First-principles data

PET-OMat-S (machine-learned potential) run on Al₂O₄Zn spinel finished: average volume per atom = 10 Å^3/atom; vs expt.: volume 9.46 Å³/atom (diffraction)
vdW-DF2 run on monoclinic CdPt₂Rh (C2/m) finished: average volume per atom = 18 Å^3/atom
PBEsol run on WZ AsIn, -1.6% uniaxial strain along [0001] finished: average volume per atom = 28 Å^3/atom; vs expt.: unstrained AsIn (F-43m): volume 27.79 Å³/atom (diffraction)
r2SCAN run on tetragonal Cd₂CsP₂Rb (P4mm) finished: average volume per atom = 29 Å^3/atom
PBEsol run on orthorhombic CoMn (Cmmm) (remark: not the ground state; doubtful) finished: average volume per atom = 10 Å^3/atom
r2SCANh run on Li2NbAsO6 (R-3) finished: average volume per atom = 9 Å^3/atom
AM05 run on CeCuGe (P63/mmc), -0.8% biaxial strain in the (0001) plane finished: average volume per atom = 20 Å^3/atom; vs expt.: unstrained CeCuGe (P63/mmc): volume 21.15 Å³/atom (diffraction)
PBEsol run on orthorhombic BiCuS₄Zr (Imma) finished: average volume per atom = 22 Å^3/atom
HSE12 run on cubic LaS₄Sc₃ (Pm3̄m), -0.75% biaxial strain in the (001) plane finished: average volume per atom = 20 Å^3/atom
WC run on CsKCd2As2 (P4mm) finished: average volume per atom = 29 Å^3/atom
PET-MAD-S 1.6 (machine-learned potential) run on rhombohedral O₁₂WY₆ (R3̄), -2.4% uniaxial strain along [0001] finished: average volume per atom = 13 Å^3/atom; vs expt.: unstrained O12WY6 (R-3): volume 13.48 Å³/atom (diffraction)
LDA run on orthorhombic CdMgO₄Zn₂ (Amm2) finished: average volume per atom = 13 Å^3/atom
PBEsol run on In3AlGaSb5 (Cm) finished: average volume per atom = 32 Å^3/atom
r2SCAN run on monoclinic Ag₂Al₂Mg (C2/m) finished: average volume per atom = 17 Å^3/atom
PET-OMat-S (machine-learned potential) run on tetragonal CaRu₂Sb₂ (I4/mmm) finished: average volume per atom = 22 Å^3/atom
r2SCAN run on hexagonal AgLaO₂ (P6₃/mmc) finished: average volume per atom = 19 Å^3/atom